Simulation summary

crystal; symmetry; system; method; result; observed
AgSnBi₂Te₄; #10; under 8 GPa; HSE06; D(E) averaged from about 0.2 eV below to about 0.2 eV above E_F 0.303 states/eV per atom; -
TiCo₅Al₄; #123; +1% uniaxial deformation along [110]; r2SCAN; "D(E) averaged from about 0.2 eV below to about 0.2 eV above E_F 0.520 states/eV per atom; spin polarization near E_F 17.91 %; maximum site-projected spin moment 0.544 μ_B"; -
Ta₆WPd; #139; -; PBEsol; "D(E) averaged from about 0.2 eV below to about 0.2 eV above E_F 0.587 states/eV per atom; G_H 87.51 GPa; E_Hill 232.7 GPa; elastic stiffness constant C11 362.9 GPa; elastic stiffness constant C12 153.9 GPa; elastic stiffness constant C13 180.3 GPa"; -
Zr₃ReAl₃Si₂; #189; +3% uniaxial deformation along [0001]; LDA; D(E) averaged from about 0.2 eV below to about 0.2 eV above E_F 0.572 states/eV per atom; -
Sc2C; P-3m1; at 4 GPa; r2SCAN; "D(E) averaged from about 0.2 eV below to about 0.2 eV above E_F 0.722 states/eV per atom; average v_F 2.184 10⁵ m/s"; -
rutile WO₂; -; under 3 GPa; PBEsol; D(E) averaged from about 0.2 eV below to about 0.2 eV above E_F 0.284 states/eV per atom; -
TiCrP; #189; -; r2SCAN; D(E) averaged from about 0.2 eV below to about 0.2 eV above E_F 0.513 states/eV per atom; -
NbCuAl; #74; -; LDA; D(E) averaged from about 0.2 eV below to about 0.2 eV above E_F 0.530 states/eV per atom; -
LuMn2Sn2; I4/mmm; on the lattice of LuMn2Ge2; vdW-DF2; "D(E) averaged from about 0.2 eV below to about 0.2 eV above E_F 0.605 states/eV per atom; spin polarization near E_F -26.30 %; maximum site-projected spin moment 2.245 μ_B"; -
Ir₃PtAg; #160; under 2.5 GPa; v2-sregTM; D(E) averaged from about 0.2 eV below to about 0.2 eV above E_F 1.103 states/eV per atom; -
NiO; I4/m; on the lattice of ZnO; PBEsol; "D(E) averaged from about 0.2 eV below to about 0.2 eV above E_F 0.968 states/eV per atom; spin polarization near E_F -59.93 %; maximum site-projected spin moment 1.494 μ_B"; unstrained NiO (rock salt, Fm-3m): ordered moment 2 μB (for Ni)
MoNi₃Ge₂Si₂; #38; -; r2SCAN; D(E) averaged from about 0.2 eV below to about 0.2 eV above E_F 0.538 states/eV per atom; -
PuSb; Fm-3m; +1.5% biaxial strain in the (001) plane; PBEsol; "D(E) averaged from about 0.2 eV below to about 0.2 eV above E_F 4.275 states/eV per atom; average v_F 0.660 10⁵ m/s; spin polarization near E_F 97.65 %; maximum site-projected spin moment 5.020 μ_B; total energy per atom referenced to zero strain 7.320 meV per atom; ⟨σ_∥⟩ (tension positive) 2.566 GPa"; unstrained PuSb (Fm-3m): ordered moment 0.75 μB (single crystal, for Pu, neutron diffraction)
Sr2AgAuBi2; P-4m2; +2% uniaxial strain along [100], other dimensions held; v2-sregTM; D(E) averaged from about 0.2 eV below to about 0.2 eV above E_F 0.089 states/eV per atom; -
ScPt₂Cu; #123; -; r2SCAN; "D(E) averaged from about 0.2 eV below to about 0.2 eV above E_F 0.166 states/eV per atom; average v_F 5.731 10⁵ m/s"; -
Ti2FeN; R-3m; -; r2SCAN+rVV10; "D(E) averaged from about 0.2 eV below to about 0.2 eV above E_F 0.518 states/eV per atom; average v_F 2.863 10⁵ m/s; spin polarization near E_F 18.26 %; maximum site-projected spin moment 2.271 μ_B"; -